Q: What does DFT (PBEsol) give for rhombohedral La4HfTi3O14 (R-3m)?
A: The volumetric mass density is 6.415 g/cc, the mean distance to the closest neighbouring atom is 2.063 Å, the cell length a is 7.392 Å, the c-axis lattice parameter is 18.08 Å, the average distance between Hf and its 6 nearest neighbours is 2.073 Å and the average distance between Ti and its 6 nearest neighbours is 1.985 Å.

Measurements on NaNbO3 (R-3) find a = 5.335, c = 15.611 Å (diffraction). Measurements on NaNbO3 (natroniobite) find a density of 4.4 g/cm³ (natural mineral).
Q: What does DFT (PBEsol) give for ilmenite sodium niobate?
A: The volumetric mass density is 4.253 g/cc, the mean distance to the closest neighbouring atom is 1.986 Å, the cell length a is 5.330 Å, the c-axis lattice parameter is 15.61 Å and the average distance between Na and its 6 nearest neighbours is 2.408 Å.

Task: estimate the DFT (PBEsol) result for Ba2TiHfO6 (Fm-3m).
Answer: volumetric mass density 7.428 g/cc, mean distance to the closest neighbouring atom 2.167 Å, cell length a 8.112 Å and average distance between Ba and its 12 nearest neighbours 2.869 Å

Task: estimate the DFT (PBE) result for In4Ga6ScAlN12 (Cm).
Answer: volumetric mass density 5.807 g/cc, mean distance to the closest neighbouring atom 1.996 Å, cell length a 11.58 Å, b 6.705 Å, c-axis lattice parameter 10.06 Å and conventional unit cell angle β 125.1 °

Q: What does DFT (PBE) give for orthorhombic Ta4Mo2SiCN4 (Imm2)?
A: The volumetric mass density is 11.21 g/cc, the mean distance to the closest neighbouring atom is 2.089 Å, the cell length a is 5.890 Å, the b is 9.367 Å, the c-axis lattice parameter is 5.433 Å and the average distance between C and its 5 nearest neighbours is 2.253 Å.

Task: estimate the DFT (PBE) result for cubic CaMg3O4 (Pm-3m).
Answer: volumetric mass density 3.359 g/cc, mean distance to the closest neighbouring atom 2.220 Å, cell length a 4.439 Å, average distance between Ca and its 6 nearest neighbours 2.220 Å and average distance between Mg and its 6 nearest neighbours 2.220 Å

Task: estimate the DFT (PBE) result for monoclinic SnGe2O6 (C2).
Answer: volumetric mass density 4.247 g/cc, mean distance to the closest neighbouring atom 1.788 Å, cell length a 9.379 Å, b 5.046 Å, c-axis lattice parameter 5.948 Å and conventional unit cell angle β 90.25 °

Task: estimate the DFT-LDA result for monoclinic Mg2Cd2ZnHgTe6 (C2).
Answer: volumetric mass density 5.702 g/cc, mean distance to the closest neighbouring atom 2.698 Å, cell length a 6.330 Å, b 18.97 Å, c-axis lattice parameter 6.332 Å and conventional unit cell angle β 90.09 °